{"formula": "InGaSeTe", "sg": "R3m", "case": "+2.4% biaxial strain in the (0001) plane", "xc": "PBE+D3(BJ)", "volume [Å³/atom]": 30}
{"formula": "Sc2FeAlO6", "sg": "C2/m", "xc": "GGA-PBEsol", "volume [Å³/atom]": 10}
{"formula": "BaCd2P2", "sg": "P-3m1", "xc": "MACE-MPA-0 (machine-learned potential)", "volume [Å³/atom]": 26}
{"formula": "TaW", "sg": "Cmmm", "xc": "DFT-LDA", "volume [Å³/atom]": 16}
{"formula": "TiZrO4", "sg": "R-3m", "case": "at 3 GPa", "xc": "GGA-PBE", "volume [Å³/atom]": 10}
{"formula": "YSc4N5", "sg": "C2/m", "case": "+1% biaxial strain in the (001) plane", "xc": "PET-OMat-S (machine-learned potential)", "volume [Å³/atom]": 12}
{"formula": "gamma-Ge3N4", "sg": "Fd-3m", "case": "+1.5% biaxial strain in the (001) plane", "xc": "GGA-PBEsol", "volume [Å³/atom]": 10}
{"formula": "TiMoN2", "sg": "R-3m", "xc": "GGA-PBE", "volume [Å³/atom]": 10}
{"formula": "ScAl2BN4", "sg": "Pm", "xc": "PET-MAD-S 1.6 (machine-learned potential)", "volume [Å³/atom]": 10}
{"formula": "Ti2V2Si3Ge", "sg": "Pm", "case": "-1% uniaxial strain along [010]", "xc": "r2SCAN meta-GGA", "volume [Å³/atom]": 14}
{"formula": "SrHfSb2Te2", "sg": "P4mm", "case": "-2.25% biaxial strain in the (100) plane", "xc": "PET-OMAD-S+D3(BJ) (machine-learned potential)", "volume [Å³/atom]": 26}
{"formula": "InGa2AlO6", "sg": "Cm", "case": "at 12 GPa", "xc": "MACE-MPA-0+D3(BJ) (machine-learned potential)", "volume [Å³/atom]": 10}
{"formula": "Sn7Si5", "sg": "P3m1", "xc": "GGA-PBEsol", "volume [Å³/atom]": 28}
{"formula": "CdTiSi2O7", "sg": "C2", "xc": "revPBE", "volume [Å³/atom]": 12}
{"formula": "ScHfCu2", "sg": "P4/mmm", "xc": "GGA-PBE", "volume [Å³/atom]": 17}
{"formula": "Ga2PAs", "sg": "P3m1", "xc": "PBE+D3", "volume [Å³/atom]": 22}
{"formula": "AlGaP2", "sg": "P-4m2", "case": "-1% biaxial strain in the (001) plane", "xc": "GFN1-xTB (tight binding)", "volume [Å³/atom]": 22}
{"formula": "samarium barium copper oxide", "sg": "Pmmm", "case": "+2.4% biaxial strain in the (001) plane", "xc": "MACE-MPA-0 (machine-learned potential)", "volume [Å³/atom]": 14, "lab value": "unstrained Ba2SmCu3O7 (Pmmm): volume = 13.57 Å³/atom (diffraction)"}
{"formula": "cubic perovskite BaMoO3", "sg": "Pm-3m", "case": "at 15 GPa", "xc": "GGA-PBE", "volume [Å³/atom]": 12}
{"formula": "CuAlAs2P2", "sg": "C2", "xc": "GGA-PBEsol", "volume [Å³/atom]": 19}
{"formula": "Sr2ZrTiO6", "sg": "I4/m", "xc": "PET-MAD-S 1.6+D3(BJ) (machine-learned potential)", "volume [Å³/atom]": 13}
{"formula": "RhNiCu", "sg": "I4mm", "case": "+2% biaxial strain in the (001) plane", "xc": "PET-OMat-S (machine-learned potential)", "volume [Å³/atom]": 12}
{"formula": "zinc tin nitride", "sg": "R3m", "xc": "SevenNet-l3i5 (machine-learned potential)", "volume [Å³/atom]": 14}
{"formula": "MAX-phase V2GaN", "case": "-2% uniaxial strain along [0001]", "xc": "GGA-PBE", "volume [Å³/atom]": 12}